{"formula": "rhombohedral VTiCN", "sg": "#160", "case": "+1.2% uniaxial strain along [0001]", "xc": "PBEsol", "volume [Å³/atom]": 9.1}
{"formula": "body-centered cubic vanadium", "case": "at 10 GPa", "experiment": "V (Im-3m) at ambient pressure: volume 13.85 Å³/atom (diffraction)", "xc": "SCAN", "volume [Å³/atom]": 12.7}
{"formula": "orthorhombic La2CdSn intermetallic", "sg": "#38", "xc": "PET-OMat-S (machine-learned potential)", "volume [Å³/atom]": 32.5}
{"formula": "orthorhombic NbSi (niobium silicide)", "sg": "#65", "xc": "LDA", "volume [Å³/atom]": 15.1}
{"formula": "HgZnBiI", "sg": "P3m1", "xc": "PBE", "volume [Å³/atom]": 37.6}
{"formula": "monoclinic CuC2N2Te2", "sg": "#12", "xc": "LDA", "volume [Å³/atom]": 19.5}
{"formula": "orthorhombic Pb3HfNb2O9 (lead hafnium niobium oxide)", "sg": "#65", "xc": "r2SCAN", "volume [Å³/atom]": 13.6}
{"formula": "cubic Co3S4 (tricobalt tetrasulfide)", "sg": "#227", "case": "+0.8% uniaxial strain along [001]", "experiment": "unstrained Co3S4 (Fd-3m): volume 14.84 Å³/atom (diffraction)", "xc": "PET-MAD-S 1.6 (machine-learned potential)", "volume [Å³/atom]": 14.1}
{"formula": "cubic MgCa2TeO6", "sg": "#225", "xc": "SevenNet-l3i5 (machine-learned potential)", "volume [Å³/atom]": 12.3}
{"formula": "orthorhombic BAl3As4", "sg": "#38", "case": "Imm2 order", "xc": "PBEsol", "volume [Å³/atom]": 20.5}
{"formula": "tetragonal LiAgIn2Se4 (lithium silver indium selenide)", "sg": "#82", "xc": "PBE+D3", "volume [Å³/atom]": 26.9}
{"formula": "orthorhombic Sc2O3 (scandium oxide)", "sg": "#43", "experiment": "Sc2O3 (Ia-3): volume 11.80 Å³/atom (diffraction)", "xc": "MACE-MPA-0 (machine-learned potential)", "volume [Å³/atom]": 11.3}
{"formula": "orthorhombic Pt3Ta2Se8 (platinum tantalum selenide)", "sg": "#55", "case": "-2% biaxial strain in the (001) plane", "xc": "PBEsol", "volume [Å³/atom]": 21.5}
{"formula": "tetragonal ZrTa2 intermetallic", "sg": "#139", "case": "-1.5% uniaxial strain along [001]", "xc": "PBEsol", "volume [Å³/atom]": 19.1}
{"formula": "SnGe3", "sg": "R3m", "case": "-0.5% biaxial strain in the (0001) plane", "xc": "SevenNet-0 (machine-learned potential)", "volume [Å³/atom]": 26.8}
{"formula": "TaAg", "sg": "P4/nmm", "xc": "LDA", "volume [Å³/atom]": 16.8}
{"formula": "face-centered cubic iridium", "experiment": "volume 14.15 Å³/atom (diffraction)", "xc": "revTPSS", "volume [Å³/atom]": 14.1}
{"formula": "tetragonal SiPb", "sg": "#119", "xc": "LDA", "volume [Å³/atom]": 22.9}
{"formula": "monoclinic ZrTi6PtSi8 (zirconium titanium platinum silicide)", "sg": "#6", "case": "at 5 GPa", "xc": "r2SCAN", "volume [Å³/atom]": 14.7}
{"formula": "WMo3S8", "sg": "Imm2", "case": "-2% biaxial strain in the (010) plane", "xc": "PBE+D3(BJ)", "volume [Å³/atom]": 16.7}
{"formula": "Hf5CN4", "sg": "R-3m", "case": "+3% biaxial strain in the (0001) plane", "xc": "PBE", "volume [Å³/atom]": 12.3}
{"formula": "SiO2", "sg": "Fd-3m", "experiment": "volume 15.04 Å³/atom (diffraction)", "xc": "MACE-MPA-0+D3(BJ) (machine-learned potential)", "volume [Å³/atom]": 17.2}
{"formula": "monoclinic BaZrAl4Ge4 (barium zirconium aluminum germanide)", "sg": "#10", "case": "-0.5% biaxial strain in the (001) plane", "xc": "PBE", "volume [Å³/atom]": 22.1}
{"formula": "CuAu-ordered Ga2SbAs", "sg": "P-4m2", "xc": "r2SCAN", "volume [Å³/atom]": 25.7}